Computed values

With r2SCAN+U, we obtain for Ba2TiSi2O8 [P4bm] a volume of 14.7 Å³ per atom. Measurements on Ba2TiSi2O8 (P4bm) find a volume of 14.54 Å³/atom (diffraction).

Calculations on KI3 [Pnma] with r2SCAN yield a bulk modulus of 10 GPa.

With strained cells' levels (r2SCAN, without spin-orbit coupling), we obtain for Li2ZnSiTe4 [I-42m] an electrons' deformation potential of 1.7 eV.

Calculations on Zr21S8 [I4/m] with r2SCAN yield a shear modulus of 58 GPa and a Young's modulus of 150 GPa.

With HSE06, on the structure from r2SCAN+U, we obtain for CoSb2O6 [P4_2/mnm] an electronic permittivity of 4.11.

Calculations on the (011) facet of LaI2Br [Cmc2_1] with r2SCAN+rVV10 yield a surface energy of 0.23 J/m².

With r2SCAN, we obtain for BiScS3 [R3c] a formation energy of -1.27 eV per atom.

Calculations on Sc6MoO12 [R-3] with Boltzmann equation in the hybrid HSE06 yield a share of the lattice thermal conductivity that is tunnelling between modes at 300 K by the Boltzmann equation in HSE06 of 22.04 %, a ratio of the best direction's lattice thermal conductivity to the worst's at 300 K by the Boltzmann equation in HSE06 of 1.41, a lattice thermal conductivity in its worst direction at 300 K by the Boltzmann equation in HSE06 of 3.87 W/(m K), a mean width of the phonons, as a share of their frequency, in HSE06 at 300 K of 3.9 % and a mean lattice thermal conductivity at 300 K by the Boltzmann equation in HSE06 of 4.40 W/(m K).

Calculations on the (10-11) facet of HfBe2 [P6/mmm] with r2SCAN yield a work function of 3.92 eV.

Calculations on ScZrSn [P6_3/mmc] with r2SCAN yield a formation energy of -0.58 eV per atom.

Calculations on BeZnSi2P4 [I-4] (temperature: 300, grain: 20, mass of: Zn, mass: 28.1) with Boltzmann equation in r2SCAN, with Zn's mass set to 28.1 yield a mean lattice thermal conductivity at 300 K by the Boltzmann equation in r2SCAN, with one element's mass changed of 66.34 W/(m K), a lattice thermal conductivity in its best direction at 300 K by the Boltzmann equation in r2SCAN, with one element's mass changed of 67.02 W/(m K), a lattice thermal conductivity in its worst direction at 300 K by the Boltzmann equation in r2SCAN, with one element's mass changed of 66.00 W/(m K), a ratio of the best direction's lattice thermal conductivity to the worst's at 300 K by the Boltzmann equation in r2SCAN, with one element's mass changed of 1.02, a mean lattice thermal conductivity with one isotope of each element at 300 K by the Boltzmann equation in r2SCAN, with one element's mass changed of 68.58 W/(m K) and a mean width of the phonons, as a share of their frequency, at 300 K by the Boltzmann equation in r2SCAN, with one element's mass changed of 0.34 %.

With an index that was given by hand, we obtain for CuCr2Se4 [Fd-3m] (gap: HSE06, wavelength: 193, period: 100, width: 30, height: 150) (remark: with an index that was given by hand) a wire-grid extinction ratio at 193 nm of 15.2 dB, a wire-grid transmittance at 193 nm of 27 %, a film's refractive index n at 193 nm of 1.31 and a film's extinction coefficient k at 193 nm of 1.87.

Calculations on Sr4SnN4 [P2_1/c] (temperature: 300) with Boltzmann equation in the hybrid HSE06 yield a mean lattice thermal conductivity at 300 K by the Boltzmann equation in HSE06 of 2.28 W/(m K), a lattice thermal conductivity in HSE06 at 300 K in the worst direction of 2.15 W/(m K), a ratio of the best direction's lattice thermal conductivity to the worst's at 300 K by the Boltzmann equation in HSE06 of 1.17, a mean width of the phonons, as a share of their frequency, at 300 K by the Boltzmann equation in HSE06 of 2.63 % and a share of the lattice thermal conductivity that is tunnelling between modes at 300 K by the Boltzmann equation in HSE06 of 17.41 %.

With r2SCAN, we obtain for SrFe2OS2 [Pmmn] a volume of 18.7 Å³ per atom.

With r2SCAN+rVV10, we obtain for orthorhombic PdS2 a barrier to sliding of 6.89 meV/Å² and a barrier to sliding, at the harder gap if there are two of 6.89 meV/Å².

With r2SCAN with the gap of HSE06, with independent particles, we obtain for Pb3ZrTi2O9 [Pmm2] a highest principal long-wave refractive index of 2.33 and an energy of the single oscillator that stands for its dispersion of 7.5 eV.